Simulation summary

HISS predicts that ordered Ga₀.₄Al₀.₆P (space group I-4m2) (P = 3 GPa) has a theoretical smallest direct gap of 2.555 eV.
DFT (PBEsol) gives Ca₂OBrI (space group C2/m) a hole mass (harmonic mean over directions) of 0.782 m_e, a shear modulus (Hill average) of 9.17 GPa, a Young's modulus (Hill average) of 24.48 GPa, a Poisson's ratio (Hill average) of 0.336 and a longitudinal speed of sound in a polycrystal of 3.176 km/s.
DFT (PBEsol) gives the Ti-Mo-Co compound Ti₅MoCo₄ (space group P4/mmm) (+0.75% biaxial strain parallel to (110)) a theoretical band gap of 0.00 eV.
hybrid DFT (HSE06) gives KNa₂LaI₆ (potassium sodium lanthanum iodide) (space group R3) a theoretical band gap of 4.58 eV.
hybrid DFT (HSE06) predicts that HfNi₂Si₂ (hafnium nickel silicide) (space group I4/mmm) (P = 15 GPa) has a lowest optical phonon at the zone centre (negative if imaginary) of 165.3 cm⁻¹.
hybrid DFT (HSE06) gives the Cd-Ir-Sn compound CdIr₂Sn₂ (space group P-3m1) a volume of 19.2 Å³ per atom.
hybrid DFT (HSE06) predicts that the Ti-Ni compound Ti₂Ni (space group I4/mcm) has a volume of 14.6 Å³ per atom. In the lab, Ti2Ni (Fd-3m) shows a volume of 15.11 Å³/atom (diffraction).
MACE-MPA-0 (machine-learned potential) gives ordered Sc₁.₅Ga₀.₅YN₃ (space group P-6m2) a formation energy of -1.45 eV per atom.
rVV10 gives SnFBr (space group C2/m) (P = 8 GPa) a lattice constant a of 5.683 Å, a lattice constant b of 5.683 Å, a lattice constant c of 7.245 Å, a density of 6.178 g/cm³ and a change in volume of -13.93 %.
PET-OMat-S (machine-learned potential) gives Gd3MoO6 (space group R-3) an elastic constant C44 of 51.39 GPa, a Poisson's ratio (Hill average) of 0.330, a longitudinal speed of sound in a polycrystal of 5.303 km/s, a transverse speed of sound in a polycrystal of 2.672 km/s and an elastic Debye temperature of 360.8 K.
SevenNet-l3i5 (machine-learned potential) predicts that the Sr-Hf-Pd compound SrHfPd₂ (space group P4/mmm) has a bulk modulus of 78 GPa.
HSE12 gives the V-Cu compound VCu₃ (space group Pm-3m) a lowest optical phonon at the zone centre (negative if imaginary) of 149.0 cm⁻¹.
hybrid DFT (HSE06) gives the Ca-Mg-Ag-Y compound CaMgAgY (space group F-43m) (+3.6% [110] uniaxial strain, lateral dimensions fixed) a lowest optical phonon at the zone centre (negative if imaginary) of 50.33 cm⁻¹.
DFT (PBEsol) predicts that Sn₆Se₅Te (space group C2/m) has a formation energy of -0.42 eV per atom.
r2SCAN-L predicts that Zn₃BeSe₂Te₂ (space group Pmm2) (P = 4.5 GPa) has a volume of 22.6 Å³ per atom.
PBEsol+DMFT gives L10 PtFe (space group P4/mmm) (P = 12 GPa) a largest lasting moment of a d shell in the paramagnet of 2.506 μB and a largest instantaneous moment of a d shell of 2.767 μB.